Task: estimate the LDA result for Br₆Pb₂Sn (space group No. 166).
Answer: volume 32 Å³/atom

Q: What does PBEsol give for AlAs₅In₄ (space group No. 119)?
A: The volume is 27 Å³/atom.

Q: What does r2SCAN give for Al₃As₆Ga₄P (space group No. 160) (-1.5% uniaxial strain along [0001])?
A: The volume is 22 Å³/atom.

Q: What does r2SCAN give for MgSi (space group No. 62)?
A: The volume is 19 Å³/atom.

Q: What does r2SCAN give for GaPtV (space group No. 189) (remark: doubtful)?
A: The volume is 15 Å³/atom.

Task: estimate the HSE06 result for BaMgH2O2At2 (space group Cm).
Answer: volume 25 Å³/atom

Q: What does HSE06 give for HfSiTi (space group No. 129) (+1.6% uniaxial strain along [110])?
A: The volume is 17 Å³/atom.

Task: estimate the PBEsol result for CuInSnTe3Se (space group P1).
Answer: volume 30 Å³/atom

Task: estimate the HISS result for Au₄K₄SSe₂Te (space group No. 44).
Answer: volume 32 Å³/atom

Task: estimate the HSE06 result for NaZnAsO4 (space group I-4).
Answer: volume 15 Å³/atom

Task: estimate the r2SCAN+D4 result for CaF₂ (space group No. 58).
Answer: volume 16 Å³/atom
Measurements on CaF2 (Fm-3m) find a volume of 13.59 Å³/atom (diffraction).

Task: estimate the r2SCAN result for BGa₃InSb₅ (space group No. 160).
Answer: volume 28 Å³/atom

Q: What does PBEsol give for LuN₃W (space group No. 11)?
A: The volume is 15 Å³/atom.

Task: estimate the WC result for As₂NbO₁₀Ta (space group No. 38).
Answer: volume 15 Å³/atom

Task: estimate the r2SCAN+rVV10 result for NiIn2 (space group Fm-3m) (+2% biaxial strain in the (001) plane).
Answer: volume 20 Å³/atom

Q: What does HSE06 give for Ag₈Al (space group No. 139) (+1.5% biaxial strain in the (110) plane)?
A: The volume is 18 Å³/atom.

Task: estimate the r2SCAN+rVV10 result for FeGaNbNi (space group No. 119).
Answer: volume 13 Å³/atom

Q: What does SCAN give for L12 NiPt₃?
A: The volume is 14 Å³/atom.

Q: What does MACE-MPA-0 (machine-learned potential) give for Mg₂Te₅Zn₃ (space group No. 160)?
A: The volume is 32 Å³/atom.

Q: What does r2SCAN give for η-AuSn₄ (space group No. 68) (+0.8% uniaxial strain along [100])?
A: The volume is 26 Å³/atom.
In the lab, unstrained AuSn4 (Aea2) shows a volume of 24.84 Å³/atom (diffraction).

Task: estimate the PET-OMat-S+D3(BJ) (machine-learned potential) result for CdZn5S6 (space group R3m).
Answer: volume 20 Å³/atom

Task: estimate the mBEEF result for AcK₂SbSe₄ (space group No. 10).
Answer: volume 32 Å³/atom

Task: estimate the PBEsol result for Al₂GaN₃ (space group No. 139) (at 10 GPa).
Answer: volume 8 Å³/atom

Q: What does LAK give for GeSiTi₂Zr₂ (space group No. 99) (+2% biaxial strain in the (001) plane)?
A: The volume is 19 Å³/atom.